Calculated properties

Calculations on yttrium indium gallium oxide (YInGa$_{2}$O$_{6}$) (R3) with LDA yield a CBM effective mass of 0.28 m_e.

Calculations on lanthanum lead tin sulfide (La$_{2}$PbSnS$_{6}$) (P2$_{1}$/c) (uniaxial strain ε = -2.4% along [100]) with PBEsol yield a theoretical band-gap energy of 0.00 eV.

Calculations on Mn$_{3}$Sn intermetallic (P6$_{3}$/mmc) with PBE yield a near-Fermi-level density of states (DOS, window half-width ≈ 0.2 eV) of 0.867 states/eV per atom, a near-E$_{F}$ spin polarization of 0.09 % and a maximum local spin moment of 1.735 μB. Experimentally, it has an ordered moment of 2.54 μB (single crystal, for Mn, single-crystal neutron diffraction at 300 K).

With PBE, we obtain for yttrium gallium oxide (Y$_{3}$GaO$_{6}$) (R3) a CBM effective mass of 0.46 m_e.

Calculations on zinc-blende Si$_{0.5}$Ge$_{0.5}$ (F-43m) ((110)-plane biaxial strain: -1.2%) with PET-OMAD-S (machine-learned potential) yield a lowest zone-center optical phonon frequency (negative if imaginary) of 407.7 cm-1.

Calculations on MnFePt$_{3}$Ni$_{3}$ intermetallic (P-4m2) ((001)-plane biaxial strain: +1.5%) with r2SCAN yield a net magnetization of 1.32 μB per atom.

Calculations on NaCl-type indium arsenide with LDA yield a V/N of 22.2 Å3/atom. Experiment gives InAs (F-43m) a volume of 27.79 Å³/atom (diffraction).

Calculations on MgZn5Te6 (Cm) with PBE yield a calculated density of 5.088 g/cm³, a mean nearest-neighbour distance of 2.686 angstrom, a cell parameter a of 16.37 angstrom, a unit-cell parameter b of 4.399 angstrom, a c-axis lattice parameter of 10.52 angstrom and a conventional unit-cell parameter β of 105.7 deg.

Calculations on erbium hafnium manganese carbide (Er$_{2}$HfMn$_{20}$C$_{6}$) (Fm-3m) with PBE yield a formation enthalpy of 0.04 eV per atom.

With PBE, we obtain for rhodium silicide (RhSi) (P2$_{1}$/c) a theoretical band-gap energy of 0.00 eV.

With PBE, we obtain for ordered AlP$_{0.625}$As$_{0.375}$ (Pm) (remark: doubtful) a CBM effective mass of 0.32 m_e.

Calculations on β-molybdenum disilicide (P6$_{2}$22) with HSE06 yield a theoretical band-gap energy of 0.56 eV.

With PBE, we obtain for CsNaCd$_{8}$Bi$_{6}$ intermetallic (Pmmm) ((001)-plane biaxial strain: +1.5%) a cell parameter a of 4.982 angstrom, a unit-cell parameter b of 9.928 angstrom, a c-axis lattice parameter of 10.93 angstrom, a calculated density of 7.094 g/cm³, a mean nearest-neighbour distance of 3.150 angstrom and a shortest Cs nearest-neighbour distance of 4.022 angstrom.

Calculations on Mn$_{2}$Co$_{3}$Pd$_{3}$ intermetallic (P-4m2) (with the lattice vectors of Mn$_{2}$Co$_{3}$Ni$_{3}$) with revTPSS yield a near-Fermi-level density of states (DOS, window half-width ≈ 0.2 eV) of 1.032 states/eV per atom, a near-E$_{F}$ spin polarization of 14.68 % and a maximum local spin moment of 3.265 μB.

Calculations on thortveitite-type Cd2As2O7 (C2/m) with PBEsol yield a calculated density of 5.292 g/cm³, a mean nearest-neighbour distance of 1.800 angstrom, a cell parameter a of 6.984 angstrom, a unit-cell parameter b of 9.097 angstrom, a c-axis lattice parameter of 4.906 angstrom and a conventional unit-cell parameter β of 101.6 deg. In experiments on it, a = 6.945, b = 9.037, c = 4.853 Å (X-ray diffraction, on the paper's own axes).

With PBE, we obtain for Li$_{2}$BiSbO$_{6}$ (P4/m) (at 12 gigapascals) a V/N of 11.5 Å3/atom.